First-principles data

r2SCAN meta-GGA predicts that ZrSc$_2$S$_4$ (space group C2/m) has a magnetization M of 0.00 μB/atom. DFT-LDA gives AlV$_5$ (space group P$\bar{3}$m1) a TDDFT absorption depth at 30.4 nm of 20.7 nm, a TDDFT absorption depth at 58.4 nm of 14.3 nm, a TDDFT reflectance at 30.4 nm of 0.58 % and a TDDFT reflectance at 58.4 nm of 12.7 %. r2SCAN meta-GGA predicts that ZrNCl (space group P4/nmm) has a calculated E$_g$^dir of 2.71 eV. In the lab, ZrNCl (R-3m) shows a smallest direct gap of 3.4 eV (at an unstated temperature, by optical absorption). r2SCAN meta-GGA predicts that ThRu2B2 (space group Fddd) has a mass per unit volume of 10.19 g/cm³, a signed distance to the hull of all other phases (positive above) of -51 meV/atom, an energy of cohesion of 6.82 eV/atom and an electronic density of states at the Fermi level N(E$_F$) of 0.28 per eV per atom. HSE06 hybrid DFT predicts that As$_2$Se$_3$ (space group R$\bar{3}$m) has a calculated energy band gap of 0.63 eV. In the lab, As2Se3 (amorphous) shows an optical gap of 1.76 eV (Tauc plot). r2SCAN meta-GGA gives Cd$_2$MgLa (space group Fm$\bar{3}$m) an E$_f$ of -0.38 eV/atom. DFT (PBE) predicts that Tc$_3$MoZr$_2$ (space group P6$_3$/mmc) has a magnetization M of 0.00 μB/atom. r2SCAN+rVV10 gives AuTlCl$_4$ (space group P4/mcc) a static ε$_r$ of 9.2. r2SCAN, for the best-conducting or the mean polarisation predicts that α-Pt$_2$Si has a lowest plasmon energy ħω_p (highest-conductivity or averaged polarization) of 22.34 eV. r2SCAN meta-GGA gives AlCu$_3$ (space group P6$_3$/mmc) a phonon-limited resistivity at room temperature along the most conductive direction (r2SCAN) of 3.32 μΩ cm, a ρ$_{max}$/ρ$_{min}$ over crystal directions in r2SCAN of 1.48, a phonon-limited resistivity at 77 K from the Ziman formula (r2SCAN) of 0.59 μΩ cm, a temperature coefficient of the phonon-limited resistivity at room temperature in r2SCAN of 0.372 % per K, a Drude relaxation time at room temperature (r2SCAN) of 17.0 fs and a Drude plasma frequency calculated with r2SCAN of 8.23 eV. a calculation of effective masses (r2SCAN on HSE06's structure, without spin-orbit coupling) gives PtCd$_6$O$_8$ (space group Fm$\bar{3}$m) an average hole effective mass of 1.35 m_0, an electron effective mass for density of states calculations of 0.22 m_0, a smallest principal value of the conduction-band effective mass tensor of 0.22 m_0, a m*$_e$ along the heaviest axis of 0.22 m_0, an energy separation to the next conduction band at the CBM of 3.26 eV and a DOS effective mass m$_d$* for holes of 2.76 m_0. r2SCAN meta-GGA gives Rb2Tl2I5Br3 (space group P4mm) a mass per unit volume of 4.58 g/cm³, a signed distance to the hull of all other phases (positive above) of 20 meV/atom and an energy of cohesion of 2.27 eV/atom. r2SCAN meta-GGA predicts that PdSrF$_4$ (space group I4/mcm) has a magnetization M of 0.00 μB/atom. r2SCAN with independent particles and HSE06's gap, at long wavelengths predicts that LuCsF$_4$ (space group Cmcm) (gap: HSE06, wavelength: 589, thickness: 500) has a zero-frequency IPA refractive index n(0) of 1.44 and a static birefringence Δn (IPA) of 0.014. PBE force theorem, Monte Carlo predicts that CrBa$_2$S$_2$Br$_2$ (space group I4/mmm) (transition: Néel) has a Néel temperature from the magnetic force theorem of 166 K. r2SCAN meta-GGA predicts that BeOsGe (space group Fdd2) has a calculated energy band gap of 1.06 eV.